Computed values

With DFT (r2SCAN), we obtain for α-Fe a volume of 11.8 Å³ per atom. Experiment gives Fe (Im-3m) a volume of 11.76 Å³/atom (298 K, diffraction). Calculations on AlIn2O6Sc (space group Cm) (+0.5% axial strain in the [100] direction) with MACE-MPA-0 (machine-learned potential) yield an energy relative to the unstrained cell of 0.118 meV/atom and a uniaxial stress, positive in tension of 0.574 GPa. Calculations on ZrSiC2 (space group R3m) with DFT-PBE (remark: doubtful) yield a lattice constant c of 16.97 Å. Calculations on luzonite-type Ga0.75Al0.25As (ε_biax = +2.4% in the (001) plane) with PET-OMAD-S (machine-learned potential) yield a volume of 23.3 Å³ per atom. Calculations on a two-dimensional (2D) nanosheet of BiCdClSe2 with HSE06@PBE yield a theoretical smallest direct gap of 1.461 eV. With PBE+U, we obtain for BaO6PbZr2 (space group Pmm2) (remark: doubtful) an electron effective mass of 0.65 electron masses. With PBE0@PBE, we obtain for AlAs2Ga2Sb (space group Imm2) a theoretical smallest direct gap of 1.728 eV. With DFT-PBE, we obtain for InAl5N6 (space group P3m1) a theoretical smallest direct gap of 1.411 eV. Calculations on RhCu (space group Cmmm) with PET-OMat-S (machine-learned potential) yield a volume of 13.4 Å³ per atom. With DFT (r2SCAN), we obtain for Ag3Ni3Sn2 (space group Pmm2) a density of states within about 0.2 eV of the Fermi level of 0.565 states/eV per atom. Calculations on FeNi2 (space group I4/mmm) with rev-vdW-DF2 yield a density of states within about 0.2 eV of the Fermi level of 0.855 states/eV per atom, a mean Fermi velocity of 3.488 10⁵ m/s, a spin polarisation near the Fermi level of -54.10 % and a largest spin moment on one atom of 2.547 μB. With DFT (LDA), we obtain for ordered Mg0.5Zn0.5Br2 (space group P2/m) an electron effective mass of 0.31 electron masses.